L12 AuCu3 (space group Pm-3m) by HSE06 hybrid DFT (remark: doubtful: it includes the strain energy of another functional's geometry) → heat of formation -0.07 eV/atom; vs experiment: formation enthalpy -29 kJ/mol, or -0.074 eV/atom (320 K)
platinum monoboride(11-20) surface (space group P-3m1, No. 164), 4.6 Å film by HISS+SOC (remark: doubtful) → work function φ 5.25 eV
CsMgTlTe2 (space group C2/m, No. 12) by GGA-PBEsol → Voigt–Reuss–Hill shear modulus 6.90 GPa, Young's modulus E in the Hill approximation 17.77 GPa, VRH Poisson's ratio 0.288, aggregate compressional wave velocity VP 2.103 km s⁻¹, polycrystalline transverse sound velocity 1.147 km s⁻¹, elastic-constant Debye temperature TD 112.3 K
WPt6In (space group P4/mmm, No. 123), neutral indium on the platinum site (next to 4 In and 8 Pt), 32-atom cell, from the pure elements by HSE06 hybrid DFT (remark: doubtful: it includes the strain energy of another functional's geometry) → formation energy E_f 1.02 eV
K2AgAuZrS4 (space group C222, No. 21) by GGA-PBEsol → atomic volume 25.1 A^3/atom
La2Rh3ZnSi4 (space group P-4m2), neutral Zn vacancy, 40-atom cell by HSE06 hybrid DFT → electronic DOS in a window of about ±0.4 eV centered on the Fermi energy 0.505 states/eV per atom
PdPtGe(100) surface (space group I-4m2, No. 119), 9.9 Å film by rMS-RPBEl (remark: doubtful: it includes the strain energy of another functional's geometry) → specific surface energy 1.26 J/m^2
V5S8 (space group C2/m), Ru substituting for V (site 1 of 3), 1 in 10 by GGA-PBEsol → electronic DOS in a window of about ±0.4 eV centered on the Fermi energy 0.622 states/eV per atom, spin polarization around the Fermi energy 10.66 %, total magnetic moment per cell 1.534 μB, largest local magnetic moment (spin contribution) 1.311 μB
HfTiN(001) surface (space group C2/m, No. 12), 19.4 Å film by HSE06 hybrid DFT → theoretical band gap Eg 0.00 eV
ordered Cd0.25Zn0.75Se (space group Pmm2, No. 25), indium at the zinc position (site 2 of 2), 1 in 12 by r²SCAN+D3(BJ) → substitution energy E_sub 1.50 eV
ordered In0.125Ga0.375Al0.5As (space group Cm, No. 8), germanium at the arsenic position (site 5 of 8), 1 in 24 by HSE06 hybrid DFT (remark: doubtful: it includes the strain energy of another functional's geometry) → substitution energy E_sub 2.29 eV
Cs2TaSI5 (space group I4mm), Br substituting for S, 1 in 4 by GGA-PBEsol → substitution energy E_sub -0.20 eV
SnGe3Te4 (space group Pm), neutral Ge-on-Te antisite (site 3 of 4), 32-atom cell by HSE06 hybrid DFT → theoretical widest band gap in the vicinity of the Fermi level 0.330 eV, theoretical electronic gap between occupied and empty levels 0.000 eV
molybdenum oxytrichloride (space group C2, No. 5) by HSE06 hybrid DFT → theoretical electronic gap between occupied and empty levels 1.754 eV, largest local magnetic moment (spin contribution) 0.481 μB
ordered Zr0.375Ti0.625N (space group R-3m, No. 166), carbon at the nitrogen position (site 3 of 4), 12.5% C by GGA-PBEsol → electronic DOS in a window of about ±0.4 eV centered on the Fermi energy 0.358 states/eV per atom
HfZr2SnSe8 (space group P-3m1, No. 164) by HSE06+D3(BJ) → theoretical widest band gap in the vicinity of the Fermi level 1.012 eV, theoretical electronic gap between occupied and empty levels 1.012 eV